Measurements on Sn (alpha (diamond cubic), Fd-3m) find a highest zone-centre phonon of 196.7 cm⁻¹ (film, 300 K, Raman mapping). PBEsol predicts that α-Sn (Fd-3m) (remark: without LO-TO splitting) has a highest optical phonon frequency at Γ of 185 cm⁻¹. LDA gives monoclinic ZrO2 (P21/c) (+2% uniaxial strain along [001]) a longest Zr–X distance (X = first-shell neighbor) of 2.245 Å and a strain averaged over the two transverse directions of -0.427 %. HSE06 gives BaSrZrSnO6 (P42/m) a calculated minimum vertical band gap of 5.841 eV. PBEsol predicts that FeO2 (Fd-3m) has a net magnetic moment μ of 0.67 Bohr magnetons per atom.